Simulation summary

Calculations on rhombohedral Be2CdZn2S5 [R3m, #160] ((11-20) in-plane biaxial strain of +3%) with PBEsol yield an elastic strain energy of 15.30 meV atom⁻¹ and an average in-plane stress (σxx + σyy)/2 (tensile > 0) of 4.387 GPa.
With PBEsol, we obtain for cubic CdHf3N4 [Pm-3m, #221] an isotropic Poisson ratio (VRH) of 0.257, a longitudinal sound velocity vl (polycrystalline) of 6.011 km/s, a polycrystalline shear wave velocity of 3.437 km/s and a Debye temperature ΘD from the average sound velocity of 499.8 K.
Calculations on KTe [Pbam] (-2.4% biaxial strain in the (001) plane) with PBEsol yield a cell volume per atom of 33 Å³/atom. Measurements on unstrained KTe (P63/mmc) find a volume of 42.70 Å³/atom (diffraction).
With HSE06, we obtain for tetragonal ZrTaNb2Ge2 [P4mm, #99] a lowest zone-centre optic mode frequency (negative when imaginary) of 62.00 cm^-1.